Computed values

PBE+D4 run on In4Ga2As3Sb3 in Amm2, orthorhombic finished: density of states within about 0.4 eV of the Fermi energy = 0.316 states/eV per atom
MACE-MPA-0 (machine-learned potential) run on C5SnN8 in I-4, tetragonal, at p = 6 GPa finished: V/N = 9 A^3/atom
r²SCAN run on ordered Ta0.5Nb0.5C in P3m1, trigonal, with the lattice vectors of TaNbN2 finished: density of states within about 0.2 eV of the Fermi energy = 0.627 states/eV per atom, avg. Fermi velocity vF = 4.290 10⁵ m/s
MACE-MPA-0 (machine-learned potential) run on CdInAlO4 in R3m, rhombohedral finished: elastic stiffness constant C44 = 30.20 GPa, Poisson's ratio (Hill) = 0.366, polycrystalline longitudinal elastic wave velocity vl = 5.796 km/s, transverse elastic wave velocity in the polycrystal = 2.661 km/s, Debye temperature ΘD from the average sound velocity = 382.7 K
PBEsol run on La2CuZrS6 in Fm-3m finished: formation energy from the elements = -1.4 eV/atom
PBEsol run on Ca3MnReO7 in I4mm, tetragonal finished: calculated band-gap energy = 0.0 eV
PBEsol run on B20 nickel monosilicide in P2_13, cubic, uniaxially strained by +2.4% along [001] finished: density of states within about 0.2 eV of the Fermi energy = 0.321 states/eV per atom, strain energy per atom = 2.026 meV per atom, uniaxial stress (tension positive) = 1.860 GPa
GFN1-xTB (tight binding) run on rhombohedral molybdenum(IV) sulfide, applied [0001]–[11-20] shear of +0.75% (remark: doubtful: it relaxed to a cell whose proportions differ from the given one's by over 8%) finished: electron band mass = 0.80 m0 [lab value: MoS2 (P63/mmc): electron mass = 0.85 m_e (approximate, electron-doped surface layer, density of order 1e13 cm-2, ARPES)]
MACE-MPA-0 (machine-learned potential) run on VNb2CN2 in Immm, orthorhombic (remark: without LO-TO splitting) finished: highest Γ-point phonon frequency = 648 cm-1
SevenNet-0 (machine-learned potential) run on Al3Ni in Pm-3m, cubic finished: polycrystalline longitudinal elastic wave velocity vl = 5.667 km/s, transverse elastic wave velocity in the polycrystal = 2.239 km/s, Debye temperature ΘD from the average sound velocity = 312.2 K
MS2 run on magnesium germanium diphosphide in Pna2_1, orthorhombic (remark: doubtful) finished: electron band mass = 0.44 m0
PBE+U run on PbFe2ZrO6 in R3, rhombohedral finished: max. atomic spin moment ms = 4.143 Bohr magnetons
PBE run on PbFI, free-standing 2D crystal finished: EA = 4.3 eV
revPBE run on Na2TaNbO6 in R3, rhombohedral (remark: doubtful) finished: harmonic average of the effective mass of holes over crystal directions = 4.445 m0
HSE06 run on Al3As2Sb in P3m1, trigonal finished: calculated band-gap energy = 1.5 eV
PBEsol run on NbN in P63mc (remark: doubtful: it includes the strain energy of another functional's geometry) finished: total-energy difference E − E_P63/mmc = 265.2 meV per atom
LDA run on cubic strontium titanium oxide (remark: doubtful) finished: min. optical phonon freq. at Γ (imag. as negative) = 61.37 cm-1
PBE run on W7Mo in P-4m2, -0.8% uniaxial strain along [001] finished: V/N = 16 A^3/atom
PBEsol run on LaBiIn2O6 in P-3m1 finished: formation energy from the elements = -2.0 eV/atom
PBEsol run on PdAuSn8 in C222, orthorhombic, biaxially strained by +0.8% in the (010) plane finished: distance from tin to the furthest atom in its first coordination sphere = 3.041 Å, out-of-plane strain ε⊥ for the (010) orientation = -0.781 %
PET-OMat-S (machine-learned potential) run on Au5HBr4 in I4/mmm, tetragonal (remark: doubtful: it includes the strain energy of another functional's geometry) finished: formation energy from the elements = -0.1 eV/atom
LDA run on Ba2ScTaO6 in P4/mmm (remark: without LO-TO splitting) finished: highest Γ-point phonon frequency = 763 cm-1
PBEsol run on Ge2SbScSe5, free-standing 2D crystal, ε_biax = -2% in plane finished: calculated band-gap energy = 0.6 eV
PET-OMat-S+D3(BJ) (machine-learned potential) run on LiLaSb2O7 in I-4m2, -4.5% biaxial strain in the (001) plane finished: strain energy per atom = 25.45 meV per atom, average in-plane stress (σxx + σyy)/2 (tensile > 0) = -6.097 GPa
PW91 run on FeCo2Si in Fm-3m, +1% biaxial strain in the (001) plane, other dimensions held finished: total magnetic moment per atom = 1.3 μB per atom [lab value: unstrained FeCo2Si (full Heusler L21, Fm-3m): saturation moment per atom = 1.488 μB]
r²SCAN run on TaSi5C6 in P3m1, trigonal (remark: doubtful: it includes the strain energy of another functional's geometry) finished: formation energy from the elements = -0.2 eV/atom
PBEsol run on TiNbO4 in Cmmm, orthorhombic, biaxially strained by +2% in the (001) plane finished: cell parameter a = 6.753 Å, cell length b = 6.894 Å, lattice parameter c = 2.904 Å, density = 5.030 g/cm³, average nearest-neighbor distance ⟨dNN⟩ = 1.998 Å, minimum distance from Nb to its nearest neighbors = 2.037 Å
r2SCAN+D3(BJ) run on NbWS4 in Cm, monoclinic, (100) in-plane biaxial strain of +2%, no out-of-plane cell relaxation finished: average nearest-neighbor distance ⟨dNN⟩ = 2.430 Å, minimum distance from S to its nearest neighbors = 2.417 Å, distance from sulfur to the furthest atom in its first coordination sphere = 2.496 Å
PBEsol run on cadmium(II) chloride, free-standing 2D crystal finished: VBM depth below vacuum = 7.9 eV
LAK run on GeHfCSn in P3m1, trigonal finished: density of states within about 0.2 eV of the Fermi energy = 0.446 states/eV per atom
PBE+D3(BJ) run on AuMg3 in P6_3/mmc, hexagonal, with the lattice vectors of AuHg3 finished: average nearest-neighbor distance ⟨dNN⟩ = 2.930 Å, mean bond length between the Mg site and its 12 nearest neighbours = 3.140 Å
r²SCAN run on ordered Sn0.5Ge0.5S2, free-standing 2D crystal finished: VBM depth below vacuum = 6.9 eV